Task: estimate the r2SCAN+D4 result for a (100) slab of K₂TlPO₄ [#44] (slab thickness = 14.2 Å).
Answer: surface energy per unit area 0.55 J m⁻²

Q: What does DFT (PBEsol) give for RbSrCl2Br [P4/mbm] (remark: without LO-TO splitting)?
A: The top zone-centre optical mode is 234 cm-1.

Q: What does DFT (LDA) give for a (010) slab of yttrium disulfide [#12] (slab thickness = 8.5 Å) (remark: doubtful: it includes the strain energy of another functional's geometry)?
A: The surface energy per unit area is 0.92 J m⁻².

Q: What does DFT (r2SCAN) give for Pb at the As position (9-fold site) in YRu₆As₄ [#187] (1 out of 12)?
A: The density of electronic states g(E) within roughly 0.4 eV on either side of the Fermi level is 0.557 states/eV per atom.

Task: estimate the WC result for a (0001) slab of FeCu₂Al₄ [#166] (slab thickness = 19.7 Å) (remark: doubtful: it includes the strain energy of another functional's geometry).
Answer: surface energy per unit area 1.58 J m⁻²

Task: estimate the DFT (PBEsol) result for Y4Co4Ga [C2/m].
Answer: unit cell dimension a 10.02 Å, lattice parameter b 4.012 Å and lattice parameter c 8.745 Å
As measured, it has a = 10.233, b = 4.115, c = 8.811 Å (single-crystal and powder diffraction, on the paper's own axes).

Task: estimate the r2SCAN+D4 result for 4H-cadmium(II) bromide.
Answer: electron band mass 0.30 mₑ

Q: What does r2SCAN+rVV10 give for Fe substituting for Nb in 2H-NbSe2 [P63/mmc] (1 in 8) (remark: doubtful)?
A: The electron spin polarization in an energy window around E_F is -20.31 %, the net spin magnetic moment per cell is 4.132 μB and the highest spin moment of any atom is 2.156 μB.

Q: What does DFT (PBEsol) give for CaOF [C2/m]?
A: The formation energy from the elements is -3.00 eV per atom.

Q: What does DFT (r2SCAN) give for rocksaline MgWN₂?
A: The volume is 9.7 Å³/atom.

Q: What does PET-MAD-S 1.6 (machine-learned potential) give for a (010) slab of Ti₂VSi₃ [#38] (slab thickness = 7.5 Å)?
A: The surface energy per unit area is 2.33 J m⁻².

Q: What does PET-MAD-S 1.6 (machine-learned potential) give for La2NSeF [C2/m]?
A: The lowest Γ-point phonon frequency excluding acoustic modes (imaginary reported as negative) is 61.32 cm-1.

Task: estimate the MS0 result for Si at the Ge position in Hf₂Ge [#140] (1 out of 8).
Answer: density of electronic states g(E) within roughly 0.4 eV on either side of the Fermi level 0.430 states/eV per atom

Task: estimate the r2SCAN+SOC result for a (001) slab of TaRu₂ [#141] (slab thickness = 6.0 Å).
Answer: theoretical band gap 0.00 eV

Q: What does HSE06+D3 give for an ultrathin sheet of mercuric selenide [#62] (1 ML)?
A: The electron band mass is 0.33 mₑ.

Task: estimate the DFT (r2SCAN) result for Pb at the Mg position in Mg₂TiSn [#123] (1 out of 16).
Answer: unit cell dimension a 4.254 Å, lattice parameter c 4.417 Å, average nearest-neighbor distance at the 12-coordinate dopant site 3.076 Å and volumetric strain based on volume per atom 1.231 %

Task: estimate the DFT (PBEsol) result for a (101) slab of TaCu [#129] (slab thickness = 10.4 Å).
Answer: work function Φ 4.65 eV

Q: What does DFT (r2SCAN) give for S at the P position in chalcopyrite cadmium germanium phosphide [#122] (1 out of 16)?
A: The energy of substitution is 0.29 eV.

Task: estimate the SevenNet-l3i5 (machine-learned potential) result for Ba₂Sr₂Ge₂AsSe₇ [#1] (middle dopant pair).
Answer: pairwise interaction energy ΔE_int (positive = repulsive) -0.184 eV

Task: estimate the DFT (PBEsol) result for a neutral Pd-on-Sc antisite (site 2 of 2) in Sc₃Pd₁₂Sb [#123] (32-atom cell, μ_i = μ_i(pure element)).
Answer: E_f 3.50 eV

Task: estimate the DFT (r2SCAN) result for a neutral Cl vacancy in a sheet of LaH2Cl (72-atom cell, from the pure elements).
Answer: E_f 4.42 eV

Q: What does DFT (PBEsol) give for the (11-20) surface of CuZnAs [P63mc] (6.2 Å film)?
A: The theoretical band gap is 0.00 eV.

Task: estimate the DFT (PBEsol) result for Ti₃Rh₄Pd [#123].
Answer: volume 14.4 Å³/atom

Q: What does MACE-MPA-0 (machine-learned potential) give for CaRh₂GaGe [#107]?
A: The G_VRH is 39.11 GPa, the VRH Young's modulus is 100.7 GPa, the single-crystal elastic constant C11 is 128.5 GPa, the single-crystal elastic constant C12 is 56.46 GPa, the single-crystal elastic constant C13 is 56.85 GPa and the single-crystal elastic constant C33 is 114.3 GPa.

Task: estimate the DFT (r2SCAN) result for ScMo2Al2In2 [Imm2].
Answer: v_t (polycrystal) 3.282 km s⁻¹ and Debye temperature Θ_D from the average sound velocity 412.7 K

Task: estimate the r2SCAN+D3(BJ)-ATM result for a neutral S-on-Ir antisite in CuIrGeS₄ [#74] (28-atom cell, μ_i = μ_i(pure element)).
Answer: E_f 4.12 eV

Q: What does DFT (PBEsol) give for a (101̄0) slab of Zr₆Ga₂Al [#189] (slab thickness = 6.5 Å)?
A: The work function Φ is 3.67 eV.

Task: estimate the DFT (PBEsol) result for Zn at the Fe position in iron monoaluminide [#221] (1 out of 16).
Answer: energy of substitution 0.54 eV

Q: What does DFT (r2SCAN) give for a neutral Cl vacancy (next to 1 Cd and 2 Mg) in a sheet of MgCd₂Cl₆ (27-atom cell, μ_i = μ_i(pure element))?
A: The E_f is 3.93 eV.

Task: estimate the hybrid DFT (HSE06) result for Mg3La3PdAu2 [P-62m].
Answer: density of electronic states g(E) within roughly 0.2 eV on either side of the Fermi level 0.740 states/eV per atom

Task: estimate the r2SCAN-L result for a (001) slab of BaH₄O₂Br₂ [#15] (slab thickness = 11.4 Å) (remark: doubtful: it includes the strain energy of another functional's geometry).
Answer: surface energy per unit area 0.24 J m⁻²

Q: What does DFT (PBEsol) give for A15 niobium-germanium?
A: The volume is 16.6 Å³/atom.
In experiments on it, the volume is 17.25 Å³/atom (diffraction).